Computed values

compound & symmetry & case & observed & functional & remark & result \\
\hline
AlIn$_2$O$_6$Sc & R3 & [0001] axis strained uniaxially by +1% & - & GGA-PBEsol & - & cell volume per atom 11.2 Å³/atom \\
Ta5NbN6 & Pmm2 & - & - & revTPSS & doubtful: it includes the strain energy of another functional's geometry & formation enthalpy -1.20 eV atom⁻¹ \\
MoSe$_4$Sn & - & two-dimensional structure & - & GGA-PBE & - & average DOS within approximately ±0.2 eV of the Fermi level 0.589 states/eV per atom \\
Ca2HgSb & Fm-3m & - & - & GGA-PBE & - & theoretical band gap 0.00 eV \\
SrTaTe$_3$ & P6$_3$/mmc & - & - & GGA-PBEsol & - & cell volume per atom 30.1 Å³/atom \\
ordered W$_{0.5}$Mo$_{0.5}$O$_2$ & I$\bar{4}$m2 & P = 5 GPa & - & GGA-PBEsol & - & cell length a 3.931 Å; c-axis lattice parameter 8.056 Å; calculated density 9.172 g/cm3; mean nearest-neighbour (NN) spacing 1.967 Å; average of the 6 shortest interatomic distances from the Mo site 2.008 Å \\
η-AuSn4 & Ccce & - & - & GGA-PBE & - & average DOS within approximately ±0.2 eV of the Fermi level 0.440 states/eV per atom \\
FeGe$_2$Mn & P2$_1$ & [100] axis strained uniaxially by -0.8% & - & r²SCAN & - & average DOS within approximately ±0.2 eV of the Fermi level 0.506 states/eV per atom; spin polarization near the Fermi level -7.87 %; largest atomic spin magnetic moment 2.697 Bohr magnetons \\
WSnC2 & P3m1 & - & - & PET-OMat-S (machine-learned potential) & - & formation enthalpy 0.78 eV atom⁻¹ \\
ordered CoGe$_{0.5}$Si$_{0.5}$ & P2$_1$ & [100] axis strained uniaxially by -1.5% & - & GGA-PBEsol & - & strain energy per atom 2.134 meV per atom; uniaxial stress (tension positive) -4.117 GPa \\
ordered PbZr$_{0.5}$Ti$_{0.5}$O$_3$ & P4mm & - & - & GGA-PBE & doubtful & c-axis lattice parameter 8.910 Å \\
TiNiSi-type MnNiSi & - & - & saturation moment per atom = 0.773 μB (300 K, at 20 kOe) & GGA-PBEsol & - & net magnetic moment μ 0.90 μ_B/atom \\
IMnPZn & P3m1 & - & - & PET-OMat-S (machine-learned potential) & not the ground state & second-order elastic constant C$_{11}$ 37.87 GPa; second-order elastic constant C$_{12}$ 54.57 GPa; second-order elastic constant C$_{13}$ -10.10 GPa; second-order elastic constant C$_{33}$ 39.20 GPa; second-order elastic constant C$_{44}$ -3.03 GPa \\
ordered W$_{0.5}$Mo$_{0.5}$Se$_2$ & P$\bar{3}$m1 & (0001)-plane biaxial strain: -1.5% & - & rev-vdW-DF2 & - & strain component in the direction normal to (0001) 0.710 % \\
InN$_3$Sc$_2$ & P$\bar{3}$m1 & [0001] axis strained uniaxially by +1% & - & r2SCAN+D3(BJ) & - & electron effective mass m* 0.54 mₑ \\
SnSiO4 & C2 & -3% biaxial strain in the (001) plane & - & GGA-PBE & - & strain energy per atom 5.929 meV per atom; average of the two in-plane principal stresses (tension taken as positive) -1.451 GPa \\
MoS$_4$Sn & P$\bar{6}$m2 & - & - & PBE+D3(BJ) & - & formation enthalpy -0.52 eV atom⁻¹ \\
O$_3$Sc$_2$ & R$\bar{3}$c & P = 6 GPa & - & r²SCAN & - & hole effective mass m$_h$* harmonically averaged over directions 1.337 mₑ \\
ordered RuGe$_{0.25}$Si$_{0.75}$ & R3 & (0001)-plane biaxial strain: +1% & - & PET-OMAD-S (machine-learned potential) & - & lowest zone-center optical phonon frequency (negative if imaginary) 130.3 cm^-1 \\
ScCu2InO4 & P-3m1 & - & - & GW (G0W0 from PBE) & - & theoretical band gap 1.81 eV \\
Ga4P3As & P-4m2 & -1.6% biaxial strain in the (001) plane & - & LDA & - & strain component in the direction normal to (001) 1.415 % \\
Ba$_3$O$_9$Ti$_2$Zr & P4mm & - & - & rigid-ion Morse (force field) & doubtful & cell volume per atom 13.5 Å³/atom \\
CaCdO$_8$S$_2$ & Amm2 & [100] axis strained uniaxially by +2.4% & - & LDA & - & electron effective mass m* 0.53 mₑ \\
Sr & C2/m & - & Sr (phase not stated): Debye temperature = 147 K (limit as T approaches 0 K) & PET-OMAD-S (machine-learned potential) & - & Debye temperature from elastic constants 132.4 K \\
Cu$_3$KMnS$_4$ & P$\bar{4}$3m & (001)-plane biaxial strain: +1.5% & - & PW91 & - & average DOS within approximately ±0.2 eV of the Fermi level 0.579 states/eV per atom; spin polarization near the Fermi level 99.99 %; largest atomic spin magnetic moment 2.571 Bohr magnetons \\
hexagonal La2O3 & P-3m1 & +0.8% biaxial strain in the (0001) plane & - & r²SCAN & - & electron effective mass m* 1.26 mₑ \\
β′-AgZn & - & (001)-plane biaxial strain: -1% & unstrained AgZn (Pm-3m): volume = 15.72 Å³/atom (diffraction) & r²SCAN & - & cell volume per atom 15.4 Å³/atom \\
GeHfO$_4$ & I4$_1$/a & [110] axis strained uniaxially by +1.5% & - & HSE06@PBE & - & theoretical band gap 5.84 eV \\
ordered Ge$_{1.5}$Si$_{1.5}$N$_4$ & Cc & (100)-plane biaxial strain: +2% & - & GGA-PBE & - & cell length a 7.976 Å; cell length b 14.21 Å; c-axis lattice parameter 5.941 Å; calculated density 4.085 g/cm3; mean nearest-neighbour (NN) spacing 1.778 Å; smallest first-neighbour distance of nitrogen 1.736 Å \\
Sr3ZrSn2O9 & P-3m1 & - & - & PBEsol0 & - & theoretical minimum vertical band gap 5.403 eV \\
Cs2CuAlCl6 & Fm-3m & - & - & r²SCAN & - & cell volume per atom 24.8 Å³/atom \\
rock salt FNa & - & +2% equibiaxial strain in (111), other strain components zero & unstrained FNa (Fm-3m): static permittivity = 4.73 (4.2 K) & GGA-PBE & - & static dielectric constant 6.1 \\